DFT results

Calculations on Hf2SiAsTe2 (P-4m2) with r²SCAN yield a room-temperature resistivity of 16.6 μΩ·cm.
Calculations on ordered ZrGe0.5Si0.5Te (P-4m2) with GGA-PBEsol yield a room-temperature resistivity of 30.4 μΩ·cm.
With GGA-PBEsol, we obtain for ordered Hf0.5Ti0.5Ir3 (P4/mmm) a room-temperature resistivity of 12.5 μΩ·cm.
With r²SCAN, we obtain for AcNiGe2Si (I4mm) a room-temperature resistivity of 12.9 μΩ·cm.
With GGA-PBEsol, we obtain for Al2NiY (Cmcm) a room-temperature resistivity of 22.2 μΩ·cm.
With GGA-PBEsol, we obtain for CaCuSbF (P4/nmm) a room-temperature resistivity of 35.2 μΩ·cm.
Calculations on NaTl-type ZnLi with GGA-PBEsol yield a room-temperature resistivity of 7.2 μΩ·cm.
Calculations on NiW3Ti2 (P4/mmm) with GGA-PBEsol yield a room-temperature resistivity of 18.8 μΩ·cm.
Calculations on gamma-magnesium silver antimonide with r²SCAN yield a room-temperature resistivity of 33.0 μΩ·cm.
With GGA-PBEsol, we obtain for AlRh2Sc (Fm-3m) a room-temperature resistivity of 7.8 μΩ·cm.
Calculations on Al5Pd (I4/mcm) with r²SCAN yield a room-temperature resistivity of 16.3 μΩ·cm.
Calculations on Sn2Ir2La (I4/mmm) with GGA-PBEsol yield a room-temperature resistivity of 34.1 μΩ·cm.
With GGA-PBEsol, we obtain for Zr4C3O (Pm-3m) a room-temperature resistivity of 19.0 μΩ·cm.
With r²SCAN, we obtain for full-Heusler SnPd2Lu a room-temperature resistivity of 41.8 μΩ·cm. As measured, it has a resistivity of 64.4 μΩ cm (polycrystal, 300 K, ac van der Pauw four-probe).
With r²SCAN, we obtain for SnInNi3S2 (R-3m) a room-temperature resistivity of 23.9 μΩ·cm.
With r²SCAN, we obtain for PdCaH2 (P4/mmm) a room-temperature resistivity of 8.4 μΩ·cm.
Calculations on YbGaAl (P63mc) with r²SCAN yield a room-temperature resistivity of 17.8 μΩ·cm.
With r²SCAN, we obtain for Hg2K (Imma) a room-temperature resistivity of 56.7 μΩ·cm.
With GGA-PBEsol, we obtain for InNi2Sc (Fm-3m) a room-temperature resistivity of 14.1 μΩ·cm.
With r²SCAN, we obtain for ThAsS (P4/nmm) a room-temperature resistivity of 35.4 μΩ·cm.
Calculations on La2CF (P-3m1) with GGA-PBEsol yield a room-temperature resistivity of 143.9 μΩ·cm.
Calculations on nickel monosilicide (Pmmn) with GGA-PBEsol yield a room-temperature resistivity of 9.6 μΩ·cm. In experiments on NiSi (Pnma), the resistivity is 14 μΩ cm.
With r²SCAN, we obtain for BeRh2Ge (Fm-3m) a room-temperature resistivity of 14.2 μΩ·cm.
With r²SCAN, we obtain for PbYLi (P-6m2) a room-temperature resistivity of 66.9 μΩ·cm.